Simulation summary

DFT-PBEsol run on Ru in Fm-3m, #225 finished: elastic modulus C44 = 268.1 GPa, polycrystalline Poisson's ratio ν (Hill average) = 0.256, isotropic aggregate VP = 7.006 km s⁻¹, aggregate shear-wave velocity VS = 4.010 km s⁻¹, Debye temperature derived from elastic moduli = 556.8 K [experimental value: Ru (P63/mmc): longitudinal speed of sound 6.75 km/s (single crystal), transverse speed of sound 3668 m/s, or 3.668 km/s (polycrystal, 293 K); Ru (hcp, P63/mmc): Poisson's ratio 0.25 (298 K, annealed); Ru (hexagonal, P63/mmc): Debye temperature 600 K]
MACE-MPA-0 (machine-learned potential) run on Pb2ZrTiO6 in P4mm, #99 finished: elastic modulus C44 = 7.67 GPa, polycrystalline Poisson's ratio ν (Hill average) = 0.351, isotropic aggregate VP = 3.385 km s⁻¹, aggregate shear-wave velocity VS = 1.623 km s⁻¹, Debye temperature derived from elastic moduli = 221.9 K
PET-OMat-S (machine-learned potential) run on CoPd3Ge2Si2 in P4mm, #99 finished: elastic modulus C44 = 65.30 GPa, polycrystalline Poisson's ratio ν (Hill average) = 0.340, isotropic aggregate VP = 5.095 km s⁻¹, aggregate shear-wave velocity VS = 2.508 km s⁻¹, Debye temperature derived from elastic moduli = 344.1 K
MACE-MPA-0 (machine-learned potential) run on Li4Rh2MgPb in R3m finished: elastic modulus C44 = 16.07 GPa, polycrystalline Poisson's ratio ν (Hill average) = 0.334, isotropic aggregate VP = 3.683 km s⁻¹, aggregate shear-wave velocity VS = 1.840 km s⁻¹, Debye temperature derived from elastic moduli = 243.5 K
PET-OMAD-S (machine-learned potential) run on In2Al2PSb3 in P3m1 finished: elastic modulus C44 = 21.65 GPa
PET-OMat-S (machine-learned potential) run on Al3BP3Sb in P3m1, #156 finished: elastic modulus C44 = 31.93 GPa, polycrystalline Poisson's ratio ν (Hill average) = 0.300, empirically predicted hardness HV = 5.262 GPa, isotropic aggregate VP = 6.241 km s⁻¹, aggregate shear-wave velocity VS = 3.333 km s⁻¹, Debye temperature derived from elastic moduli = 406.5 K
PET-OMAD-S (machine-learned potential) run on Pt6GaBi in P4/mmm, #123 finished: elastic modulus C44 = 49.02 GPa, polycrystalline Poisson's ratio ν (Hill average) = 0.395, isotropic aggregate VP = 3.686 km s⁻¹, aggregate shear-wave velocity VS = 1.537 km s⁻¹, Debye temperature derived from elastic moduli = 205.5 K
PET-OMat-S (machine-learned potential) run on In8N7As in R3 finished: elastic modulus C44 = 50.21 GPa, polycrystalline Poisson's ratio ν (Hill average) = 0.298, isotropic aggregate VP = 4.775 km s⁻¹, aggregate shear-wave velocity VS = 2.563 km s⁻¹, Debye temperature derived from elastic moduli = 336.8 K
GFN1-xTB (tight binding) run on In3PAs2 in P3m1, #156 finished: elastic modulus C44 = 13.49 GPa, polycrystalline Poisson's ratio ν (Hill average) = 0.373, empirically predicted hardness HV = 2.411 GPa, isotropic aggregate VP = 3.865 km s⁻¹, aggregate shear-wave velocity VS = 1.739 km s⁻¹, Debye temperature derived from elastic moduli = 193.4 K
SevenNet-l3i5 (machine-learned potential) run on HfZrAlN3 in P3m1, #156 finished: elastic modulus C44 = 104.8 GPa, polycrystalline Poisson's ratio ν (Hill average) = 0.325, isotropic aggregate VP = 6.842 km s⁻¹, aggregate shear-wave velocity VS = 3.486 km s⁻¹, Debye temperature derived from elastic moduli = 524.2 K
SevenNet-0 (machine-learned potential) run on Pd2CoNi in P-6m2, #187 finished: elastic modulus C44 = 41.86 GPa, polycrystalline Poisson's ratio ν (Hill average) = 0.360, isotropic aggregate VP = 4.669 km s⁻¹, aggregate shear-wave velocity VS = 2.184 km s⁻¹, Debye temperature derived from elastic moduli = 307.2 K
MACE-MPA-0 (machine-learned potential) run on Sn2Pb7Si in R3m finished: elastic modulus C44 = 6.06 GPa, polycrystalline Poisson's ratio ν (Hill average) = 0.389, isotropic aggregate VP = 2.318 km s⁻¹, aggregate shear-wave velocity VS = 0.987 km s⁻¹, Debye temperature derived from elastic moduli = 98.47 K
MACE-MPA-0 (machine-learned potential) run on HfMoN2 in P3m1, #156 finished: elastic modulus C44 = 126.6 GPa, polycrystalline Poisson's ratio ν (Hill average) = 0.300, isotropic aggregate VP = 6.707 km s⁻¹, aggregate shear-wave velocity VS = 3.586 km s⁻¹, Debye temperature derived from elastic moduli = 535.9 K
DFT-PBEsol run on B2 MgAg in Pm-3m, #221 finished: elastic modulus C44 = 56.23 GPa, polycrystalline Poisson's ratio ν (Hill average) = 0.310, isotropic aggregate VP = 4.319 km s⁻¹, aggregate shear-wave velocity VS = 2.266 km s⁻¹, Debye temperature derived from elastic moduli = 289.7 K [experimental value: C44 47.55 GPa (beta', single crystal, 300 K)]
PET-MAD-S 1.6 (machine-learned potential) run on Li4AgCuP2 in R3m, #160 finished: elastic modulus C44 = 26.14 GPa
PET-MAD-S 1.6 (machine-learned potential) run on ordered AlSb0.5As0.5 in P-4m2, #115 finished: elastic modulus C44 = 43.85 GPa
SevenNet-0 (machine-learned potential) run on Zr4TiC2N3 in I4/mmm, #139 finished: elastic modulus C44 = 95.95 GPa, polycrystalline Poisson's ratio ν (Hill average) = 0.272, isotropic aggregate VP = 7.720 km s⁻¹, aggregate shear-wave velocity VS = 4.320 km s⁻¹, Debye temperature derived from elastic moduli = 623.5 K
SevenNet-0 (machine-learned potential) run on Cd2Be2ZnTe5 in R3m, #160 finished: elastic modulus C44 = 10.92 GPa, polycrystalline Poisson's ratio ν (Hill average) = 0.359, isotropic aggregate VP = 3.386 km s⁻¹, aggregate shear-wave velocity VS = 1.587 km s⁻¹, Debye temperature derived from elastic moduli = 173.0 K
PET-OMat-S (machine-learned potential) run on Ni5Cd4Ga in P4/m, #83 finished: elastic modulus C44 = 60.62 GPa
DFT-PBEsol run on L12 ScPt3 finished: elastic modulus C44 = 134.1 GPa, polycrystalline Poisson's ratio ν (Hill average) = 0.294, isotropic aggregate VP = 4.692 km s⁻¹, aggregate shear-wave velocity VS = 2.535 km s⁻¹, Debye temperature derived from elastic moduli = 338.3 K
PET-OMAD-S+D3(BJ) (machine-learned potential) run on Mg2CdZnSe4 in P3m1 finished: elastic modulus C44 = 11.49 GPa, polycrystalline Poisson's ratio ν (Hill average) = 0.380, isotropic aggregate VP = 4.048 km s⁻¹, aggregate shear-wave velocity VS = 1.778 km s⁻¹, Debye temperature derived from elastic moduli = 204.9 K
PET-OMat-S (machine-learned potential) run on TaTi5C4Si2 in P-3m1, #164 finished: elastic modulus C44 = 141.9 GPa
PET-MAD-S 1.6 (machine-learned potential) run on TiMoC in P31m finished: elastic modulus C44 = 109.3 GPa
PET-OMat-S (machine-learned potential) run on MnV2RuO6 in R3, #146 finished: elastic modulus C44 = 70.69 GPa, polycrystalline Poisson's ratio ν (Hill average) = 0.355, isotropic aggregate VP = 6.608 km s⁻¹, aggregate shear-wave velocity VS = 3.135 km s⁻¹, Debye temperature derived from elastic moduli = 472.8 K
DFT-PBE run on YInN2 in P4/mmm, #123 finished: elastic modulus C44 = 104.5 GPa
PET-OMat-S (machine-learned potential) run on HfVN2 in P-6m2 finished: elastic modulus C44 = 83.53 GPa, polycrystalline Poisson's ratio ν (Hill average) = 0.302, isotropic aggregate VP = 6.423 km s⁻¹, aggregate shear-wave velocity VS = 3.420 km s⁻¹, Debye temperature derived from elastic moduli = 526.0 K
MACE-MPA-0 (machine-learned potential) run on AgGaO2 in I-42d, #122 finished: elastic modulus C44 = 13.41 GPa, polycrystalline Poisson's ratio ν (Hill average) = 0.431
MACE-MPA-0 (machine-learned potential) run on HfZrGe2O8 in I-4, #82 finished: elastic modulus C44 = 72.72 GPa, polycrystalline Poisson's ratio ν (Hill average) = 0.312, isotropic aggregate VP = 6.869 km s⁻¹, aggregate shear-wave velocity VS = 3.591 km s⁻¹, Debye temperature derived from elastic moduli = 542.5 K
SevenNet-0 (machine-learned potential) run on Sc3InGaN5 in R3m, #160 finished: elastic modulus C44 = 66.16 GPa, polycrystalline Poisson's ratio ν (Hill average) = 0.338, isotropic aggregate VP = 6.997 km s⁻¹, aggregate shear-wave velocity VS = 3.460 km s⁻¹, Debye temperature derived from elastic moduli = 514.3 K
PET-MAD-S 1.6 (machine-learned potential) run on Mg2MoN2F in P-6m2, #187 finished: elastic modulus C44 = 21.06 GPa
GFN1-xTB (tight binding) run on Ge7Sn5 in R3 finished: elastic modulus C44 = 20.64 GPa, polycrystalline Poisson's ratio ν (Hill average) = 0.344, empirically predicted hardness HV = 3.515 GPa, isotropic aggregate VP = 4.168 km s⁻¹, aggregate shear-wave velocity VS = 2.031 km s⁻¹, Debye temperature derived from elastic moduli = 226.4 K
DFT-PBEsol run on beta′-AgCd finished: elastic modulus C44 = 58.15 GPa, polycrystalline Poisson's ratio ν (Hill average) = 0.405